First-principles data

1. Y₂SnS (No. 141): DFT-PBEsol cell volume per atom 25 A^3/atom
2. PtZn₃ (No. 139): MACE-MPA-0 (machine-learned potential) cell volume per atom 14 A^3/atom
3. MgCd₄S₅ (No. 119): DFT (r2SCAN) cell volume per atom 25 A^3/atom
4. scheelite-type yttrium orthoarsenate (No. 88): DFT-PBEsol cell volume per atom 12 A^3/atom; vs experimental value: YAsO4 (I41/amd): volume = 12.40 Å³/atom (diffraction)
5. CoSeS (No. 198): DFT (r2SCAN) cell volume per atom 15 A^3/atom
6. NaLiPo₂Se₂S₂ (No. 22): PET-MAD-S 1.6 (machine-learned potential) cell volume per atom 25 A^3/atom
7. Y₂ScIrGa₃Ge₂ (No. 38): DFT-PBEsol cell volume per atom 18 A^3/atom
8. Sc₃Rh₂PdGa₃ (No. 189): DFT-PBEsol cell volume per atom 16 A^3/atom
9. Y₆GaTe₅ (No. 12): DFT-PBEsol cell volume per atom 28 A^3/atom
10. TiMnPtAl (F-43m): DFT-PBEsol cell volume per atom 13 A^3/atom
11. Rh₅Cu (No. 12): PET-OMAD-S (machine-learned potential) cell volume per atom 13 A^3/atom
12. VSnS₂Se₂ (No. 6): r2SCAN+D3(BJ) cell volume per atom 22 A^3/atom
13. MgZnGa₄Se₆Te₂ (No. 5): hybrid DFT (HSE06) cell volume per atom 27 A^3/atom
14. γ-Ag2WO4 (Fd-3m): hybrid DFT (HSE06) cell volume per atom 15 A^3/atom
15. TiHf₂NbC₄ (No. 160): DFT (r2SCAN) cell volume per atom 12 A^3/atom
16. Sr₆Hg₄Sn₃Ge (No. 5): PET-MAD-S 1.6 (machine-learned potential) cell volume per atom 32 A^3/atom
17. BaPb₃V₂O₈ (No. 38): DFT-PBEsol cell volume per atom 14 A^3/atom
18. VPd₅Cu₄ (No. 123): DFT (r2SCAN) cell volume per atom 13 A^3/atom
19. LaPdSiGe (Amm2): PET-OMat-S (machine-learned potential) cell volume per atom 21 A^3/atom
20. Ti₂Si (No. 194): DFT (r2SCAN) cell volume per atom 15 A^3/atom
21. CaRuGa₂ (No. 62): DFT-PBEsol cell volume per atom 18 A^3/atom
22. mu-W₆Fe₇: DFT (r2SCAN) (remark: doubtful) cell volume per atom 13 A^3/atom
23. BaSe2S (P-421m): SevenNet-l3i5 (machine-learned potential) cell volume per atom 28 A^3/atom
24. TiWN (No. 109): r2SCAN+SOC cell volume per atom 12 A^3/atom
25. Li₃Ba₃SbBi₂ (No. 189): BEEF-vdW cell volume per atom 34 A^3/atom
26. Mo3IrPt2 (P2/m): DFT-PBEsol cell volume per atom 15 A^3/atom
27. HfTiS₂Se₂ (No. 12): r2SCAN+D3(BJ) cell volume per atom 22 A^3/atom
28. In₂Ga₂TeSe₂S (No. 6): rev-vdW-DF2 cell volume per atom 28 A^3/atom
29. Sn₂GeS₂Se₄ (No. 12): r2SCAN+D3(BJ)-ATM cell volume per atom 24 A^3/atom
30. La₃Al₂Ga₂ (No. 71): SG4 cell volume per atom 26 A^3/atom
31. Pd₃Cu (No. 194): PET-MAD-S 1.6 (machine-learned potential) cell volume per atom 14 A^3/atom
32. Pb₈Sn₂Se₃S₃Te₄ (No. 38): DFT-PBEsol cell volume per atom 29 A^3/atom